DFT results

* AuNb3 [Pm-3n, #223]: r2SCAN density of states within about 0.2 eV of the Fermi energy 1.406 states/eV per atom
* Sn2Ru2LaSc [P4mm, #99]: optB88-vdW density of states within about 0.2 eV of the Fermi energy 0.608 states/eV per atom
* Ru3Cr [Pm-3m, #221]: SCAN+rVV10 density of states within about 0.2 eV of the Fermi energy 0.952 states/eV per atom, average electron speed at the Fermi level 4.787 10⁵ m/s
* CaF2-type nickel disilicide: LDA density of states within about 0.2 eV of the Fermi energy 0.295 states/eV per atom, average electron speed at the Fermi level 6.749 10⁵ m/s
* WTiHfC2 [R3m, #160]: HSE06 density of states within about 0.2 eV of the Fermi energy 0.203 states/eV per atom
* Sn2SeTe [Pmmn]: r2SCAN density of states within about 0.2 eV of the Fermi energy 0.127 states/eV per atom
* LuP2O4Cl [P4/mmm]: PBEsol density of states within about 0.2 eV of the Fermi energy 0.056 states/eV per atom
* Y2SiSe [P4/mmm, #123]: HSEsol density of states within about 0.2 eV of the Fermi energy 0.155 states/eV per atom, average electron speed at the Fermi level 6.756 10⁵ m/s, G_VRH 50.48 GPa, aggregate Young's modulus Y (VRH) 125.3 GPa, C11 133.1 GPa, C12 79.98 GPa
* Sn2InAg [P4/mmm, #123], +6.75% shear deformation between [100] and [001]: HISS density of states within about 0.2 eV of the Fermi energy 0.331 states/eV per atom, average electron speed at the Fermi level 10.51 10⁵ m/s, tangential stress 0.594 GPa
* Ru2MgCa2 [Immm, #71]: r2SCAN density of states within about 0.2 eV of the Fermi energy 0.316 states/eV per atom
* Cu [Fm-3m], +2% uniaxial strain along [110], other dimensions held: optB86b-vdW density of states within about 0.2 eV of the Fermi energy 0.301 states/eV per atom, average electron speed at the Fermi level 11.00 10⁵ m/s, Drude ħω_p (rms average over x, y and z) 8.973 eV, (ρλ)_avg over directions 6.766 10⁻¹⁶ Ω m², E_strained − E_unstrained 3.253 meV/atom, uniaxial stress (tension positive) 4.489 GPa; vs expt.: unstrained Cu (Fm-3m): plasma energy 8.8 eV (Drude fit to optical data)
* ordered In0.4Al0.6As [R-3m, #166]: r2SCAN density of states within about 0.2 eV of the Fermi energy 0.437 states/eV per atom